Simulation summary

Calculations on the (10-10) surface of ZrN [P63/mmc] (8.2 Å film) with DFT (PBE) (remark: doubtful: it includes the strain energy of another functional's geometry) yield a surface energy per unit area of 2.04 J/m^2.

With PW91, we obtain for the (001) surface of PtPd2 [I4/mmm] (5.9 Å film) a DOS near E_F (about ±0.2 eV) of 2.238 states/eV per atom.

With DFT (PBE), we obtain for the (110) surface of cubic BaCl2 [Fm-3m] (7.7 Å film) a mean distance to the closest neighbouring atom of 3.125 Å, a film thickness (nucleus to nucleus) of 5.247 Å and a minimum atomic pair distance r_min of 3.066 Å.

Calculations on AlGaIn2P4 [P-42m] with DFT (PBE) yield a mean atomic volume of 23.5 Å³/atom.

With rSCAN, we obtain for the (100) surface of Na5SrCaP3 [I-4m2] (9.9 Å film) (remark: doubtful: it includes the strain energy of another functional's geometry) a surface energy per unit area of 0.44 J/m^2.

With DFT (PBE), we obtain for a substitutional bromine impurity at the sulfur site in zinc-blende CdS [F-43m] (site fraction 1/16) (remark: doubtful) a substitutional energy of 0.47 eV.

Calculations on a neutral Sn vacancy (next to 2 S and 4 Se) in a sheet of SnSSe (27-atom cell) with r2SCAN meta-GGA yield a calculated largest eigenvalue gap in the neighborhood of the Fermi level of 1.055 eV and a calculated energy gap between occupied and unoccupied states of 1.055 eV.

Calculations on a (010)-oriented surface of HfO4Zr [Pc] (15.2 Å slab) with HSE06@PBE yield a CBM depth below vacuum of 3.02 eV.

Calculations on AuGaS3 [Cc] with DFT (PBE) yield a mean atomic volume of 22.3 Å³/atom.

Calculations on AlAs4Ga6InP4 [P1] with r2SCAN meta-GGA yield a hole effective mass (harmonic mean over directions) of 0.183 m0.

With DFT (PBEsol), we obtain for Cd substituting for Hg in potarite (PdHg) [P4/mmm] (1 in 16) a length of lattice vector a of 3.031 Å, a c of 3.712 Å, a mean dopant–neighbour distance over the 12 closest atoms of 2.891 Å and a relative change in volume per atom of -0.198 %.

Calculations on a 2D slab of Sb2Se3 [Pnma] (2L) with HSE06@PBE yield a CBM depth below vacuum of 4.04 eV. Experimentally, Sb2Se3 (Pnma) has an electron affinity of 4.15 eV.

Calculations on a (0001)-oriented surface of corundum-type In2O3 (7.3 Å slab) with HSE06@PBE yield a VBM depth below vacuum of 7.63 eV. Experimentally, In2O3 (Ia-3) has an ionisation energy of 8.15 eV.

Calculations on a 2D slab of InS [P63/mmc] (1L) with PET-OMat-S+D3(BJ) (machine-learned potential) yield a heat of formation of -0.54 eV per atom.

Calculations on N3Ta2V [P-6] with PET-MAD-S 1.6 (machine-learned potential) yield a c44 of 163.8 GPa and a Poisson's ratio (Hill) of 0.254.

Calculations on a (100)-oriented surface of rutile O2Ti [P42/mnm] (13.9 Å slab) with MACE-MPA-0 (machine-learned potential) yield a surface energy per unit area of 0.57 J/m^2. In experiments on O2Ti (rutile, P42/mnm), the mean surface energy is 2.2 J/m² (surface enthalpy).

With PBE+D3(BJ), we obtain for Hf2Se6V [C2/m] a mean interlayer distance of 6.026 Å.

With GLLB-SC, we obtain for cubic BaZrO3 [Pm-3m] a calculated VBM–CBM gap of 6.12 eV. Experimentally, it has a band gap of 5.0 eV (perovskite, powder, optical spectroscopy).

With PBE+D4, we obtain for AlSb a polycrystalline longitudinal elastic wave velocity v_l of 4.711 km s⁻¹, a transverse sound velocity v_t of the polycrystalline aggregate of 2.630 km s⁻¹ and a θ_D from the mean sound velocity of 283.2 K. In the lab, it shows a longitudinal speed of sound of 4.91 km/s, a transverse speed of sound of 2.84 km/s and a Debye temperature of 292 K (zincblende, 300 K).

With r2SCAN meta-GGA, we obtain for CaPd2Si2 [I4/mmm] a DOS near E_F (about ±0.2 eV) of 0.484 states/eV per atom.

With r2SCAN meta-GGA, we obtain for a substitutional boron impurity at the germanium site (next to 4 Ge) in Ge2Sn [P3m1] (site fraction 1/16) a DOS near E_F (about ±0.4 eV) of 0.120 states/eV per atom.

With r2SCAN meta-GGA, we obtain for a neutral bismuth-on-hafnium antisite defect in BiHfPd [I4mm] (supercell size: 27 atoms) a DOS near E_F (about ±0.4 eV) of 0.522 states/eV per atom.

With DFT (PBEsol), we obtain for a neutral rubidium monovacancy in orthorhombic perovskite NbO3Rb (supercell size: 30 atoms) (remark: doubtful) a cell spin magnetic moment of 0.251 μ_B and a max. atomic spin moment m_s of 0.023 μ_B.

Calculations on a (110)-oriented film of CdSe (≈13 Å thick, Se → S substitution at the outermost Se sites) with HSE06@PBE yield a VBM depth below vacuum of 6.30 eV.